DFT results

| Compound | Symmetry | System | Method | Remark | Calculated band gap [eV] | experimental value |
|---|---|---|---|---|---|---|
| NiRhAl2 | #123 | - | LDA | - | 0.00 | - |
| TiPdZn2 | #225 | +1.6% strain applied along the [110] axis | LAK | - | 0.00 | - |
| Ga3AlN4 | #215 | - | HSE06 | - | 3.53 | Ga3AlN4 (alloy, P63mc): band gap = 3.95 eV (film, 106 nm, 300 K, spectroscopic ellipsometry) |
| PbGe7 | #156 | under 2 GPa | PBE | - | 0.00 | - |
| GaAlPSb | #156 | - | HSE03 | - | 0.00 | - |
| SrAl2SnO6 | #121 | under 2 GPa | r²SCAN | - | 1.47 | - |
| Ca2SnO4 | Pbam | - | HSE06@PBE | - | 4.28 | band gap = 5.05 eV |
| Ag2Co2AlGaO6 | Pmm2 | - | PBE | not the ground state | 0.00 | - |
| AuScF4 | #65 | - | PBE+D3(BJ) | - | 0.86 | - |
| Pt3PdGe4 | #6 | - | AM05 | - | 0.00 | - |
| Pb3HfTi2O9 | #25 | - | BLYP | - | 2.17 | - |
| GeSi2O6 | #21 | +1.5% strain applied along the [001] axis | HSE06@PBE | - | 6.67 | - |
| In3AlO6 | #146 | - | LDA | - | 1.91 | - |
| SnSi3C2Ge2 | Cm | - | LAK | - | 0.00 | - |
| Be5Fe2Al4 | #12 | +2.4% biaxial strain parallel to (001) | PBE | - | 0.00 | - |
| ruthenium diphosphide | #58 | same cell size and shape as RuAs2 | mBJ | - | 0.73 | unstrained RuP2 (Pnnm): optical gap = 0.8 eV (300 K, direct) |
| Sr2BiTaO6 | #25 | under 8 GPa | HSE06 | - | 2.41 | - |
| InGaS3 | #155 | +0.8% biaxial strain parallel to (0001) | HSE06@PBE | - | 1.25 | unstrained InGaS3 (P61): band gap = 2.73 eV (imaging spectroscopic ellipsometry) |
| K2VSbO6 | Fm-3m | at 9 GPa | HSE06 | - | 2.48 | - |
| Cd6S3Te2Se | #157 | - | HSEsol | - | 1.04 | - |
| Al2O3 | Cmc21 | - | GW (G0W0 from PBE) | - | 7.09 | Al2O3 (phase not stated): band gap = 8.8 eV (direct) |
| antiperovskite Co3SnC | Pm-3m | - | PBEsol | - | 0.00 | - |
| WNbIrPt | Pmm2 | on the lattice of WMoIrPt | rSCAN | - | 0.00 | - |
| In7GaTeSe7 | P3m1 | +4.5% shear strain between [11-20] and [1-100] | rev-vdW-DF2 | - | 0.00 | - |
| γ-germanium nitride | - | - | WC | - | 1.81 | - |
| SnPtS4 | - | sheet | SCAN | - | 1.57 | - |
| Zn6MoWN8 | Pm | +0.5% biaxial strain in the (010) plane | r²SCAN | - | 2.53 | - |
| stannite-type CuZn2GaS4 | - | - | PBEsol | - | 1.30 | - |
| YBi2O4Cl | #123 | +0.75% biaxial strain parallel to (110) | PBE0@PBE | - | 3.06 | unstrained YBi2O4Cl (P4/mmm): band gap = 2.5 eV (powder, diffuse reflectance) |
| rock salt cesium chloride | #225 | - | r²SCAN | - | 5.49 | CsCl (Pm-3m): band gap = 8.3 eV |
| Ge2SSe | R-3m | at 1 GPa | GW (G0W0 from PBE) | doubtful: the gap is so narrow that the bands may be crossed or inverted | 0.04 | Ge2SSe (alloy, Pnma) at ambient pressure: band gap = 1.28 eV (optical absorption) |
| MnS | R-3m | - | r²SCAN+rVV10 | - | 1.39 | - |